Simulation summary

crystal  space group  case  measured  method  volume per atom [Å3/atom]
body-centered cubic Mo  -  -  volume 15.59 Å³/atom (diffraction)  PBE  15.7
rock-salt TiN  Fm-3m  +1.5% uniaxial strain along [111]  unstrained TiN (Fm-3m): volume 9.51 Å³/atom (diffraction)  GFN1-xTB (tight binding)  9.2
SiO2  C2/c  -  SiO2 (P3221): volume 12.55 Å³/atom (diffraction)  Tersoff (force field)  16.0
KLaMn2O6  P4/mmm  spins alternating (001) planes  -  PBEsol  10.8
rock-salt InN  Fm-3m  -  InN (P63mc): volume 15.39 Å³/atom (diffraction)  GFN1-xTB (tight binding)  14.4
TiVO3  R3c  -  -  PBE  10.3
tiemannite (HgSe)  -  +1.2% biaxial strain in the (111) plane  unstrained HgSe (F-43m): volume 28.15 Å³/atom (diffraction)  r²SCAN+rVV10  29.6
ordered Ge0.5Si2Sn0.5C2  Imm2  -  -  PBE  13.1
Ca2YMn3O8  P4/mmm  -  -  PBE+U  12.4
hexagonal CdTe  -  -  CdTe (F-43m): volume 34.01 Å³/atom (diffraction)  revPBE  37.6
ordered Cd0.75Zn0.25S  P-43m  -0.5% biaxial strain in the (001) plane  -  PBEsol  23.1
OsSe2  Pnnm  -  OsSe2 (Pa-3): volume 17.52 Å³/atom (diffraction)  PBEsol  18.3
InGaSb2N4  Pm  -  -  r2SCAN  16.5
ZrTaC2  P4/mmm  -  -  PBEsol  11.7
PbZrO3  P4mm  -  PbZrO3 (Pbam): volume 14.27 Å³/atom (100 K, diffraction)  r2SCAN  14.6
GaAl6PAs6  Imm2  -  -  GFN1-xTB (tight binding)  21.9